Task: estimate the r²SCAN result for Hf₃ZrO₈ (P1, No. 1).
Answer: magnetic moment per atom 0.00 μB/atom

Q: What does GGA-PBE give for CdI2-type FeBr₂?
A: The magnetic moment per atom is 0.00 μB/atom.
In the lab, FeBr2 (P-3m1) shows a saturation moment per atom of 1.416 μB (in a saturating field, 4.2 K, magnetization above the metamagnetic transition at 3.15 T).